First-principles data

formula, symmetry, case, measured, method, remark, magnetic moment [μB per atom]
MnTe2O6, "P21/c, no. 14", -, -, PBE+U, -, 0.33
Fe2Co6NiSi3, I4/mmm, -1% uniaxial strain along [100], -, vdW-DF-cx, -, 0.99
VTe2, -, "freestanding sheet, on the lattice of MoTe2", -, LDA, -, 0.27
ReLi2Cl6, "R-3, no. 148", -, -, r²SCAN+rVV10, not the ground state, 0.33
CaNi2SbBi, "P4/nmm, no. 129", -, -, PBE, -, 0.00
CoNi3, "R-3m, no. 166", "-1.5% uniaxial strain along [0001], other dimensions held", "unstrained CoNi3 (alloy, Fm-3m): saturation moment per atom = 0.9625 μB (magnetic induction)", WC, -, 0.85
cubic perovskite SrRuO3, -, -, "SrRuO3 (orthorhombic distorted perovskite (GdFeO3 type), Pnma): saturation moment per atom = 0.28 μB (high-field magnetization)", MS2, -, 0.40
CoNi2Cu, R3m, -1.2% uniaxial strain along [11-20], -, PBEsol, -, 0.69
MnCo7, P4/mmm, +2% biaxial strain in the (110) plane, -, PBE, -, 1.94
VWSe4, "P-6m2, no. 187", -, -, PBE+D3(BJ), -, 0.14
CdNiO2, "Fd-3m, no. 227", -, -, PW91, -, 0.50
AgCo2, P-3m1, -, -, r2SCAN, -, 1.22